DFT results

1. TlO4Cl in F-43m, under biaxial strain of +1.5% in the (001) plane: HSE06 computed lowest direct bandgap 6.262 eV
2. matlockite-type CaFCl, under biaxial strain of +3.6% in the (100) plane: GW (G₀W₀@PBE) computed lowest direct bandgap 8.334 eV
3. Ba2Bi2O5 in P21/c: WC (remark: doubtful: it includes the strain energy of another functional's geometry) formation energy from the elements -1.98 eV atom⁻¹
4. 1T-TaSe2, under biaxial strain of -1.5% in the (0001) plane: LDA average volume per atom 20.1 Å3/atom [experimental value: unstrained TaSe2 (P63/mmc): volume 21.58 Å³/atom (diffraction)]